Formula & Symmetry & measured & Theory & Theoretical band gap [eV] \\
\hline
tetragonal CuZn$_2$AlTe$_4$ & I-4, no. 82 & - & HSE06 & 2.04 \\
rhombohedral CaGe$_3$Se$_4$ & R3, no. 146 & - & HSE06 & 1.63 \\
monoclinic Pb$_3$BiAuS$_5$ & Cm, no. 8 & - & rev-vdW-DF2 & 0.72 \\
monoclinic ordered In$_{0.25}$Ga$_{0.75}$N & Cm, no. 8 & In0.25Ga0.75N (alloy, wurtzite, P63mc): band gap = 2.71 eV (film, spectroscopic ellipsometry) & HSE06 & 2.21 \\